Computed values

## BIn₃N₄ [Pm]
PET-MAD-S 1.6 (machine-learned potential) results
volume: 12.9 Å³ per atom

## GeSiW [Cmcm], biaxial ε∥ = +1%, (010) plane
DFT (r2SCAN) results
remark: doubtful
density of states within about 0.2 eV of the Fermi level: 0.107 states/eV per atom

## GaInO₃ [R32]
DFT (LDA) results
volume: 10.9 Å³ per atom
expt.: GaInO3 (P63/mmc): volume = 11.42 Å³/atom (diffraction)

## ordered Ga₀.₂₅Al₀.₇₅N [Cm], biaxial ε∥ = +2.4%, (001) plane
DFT (PBEsol) results
longest distance from Al to its first shell of neighbours: 1.933 Å
strain normal to the (001) plane: -1.735 %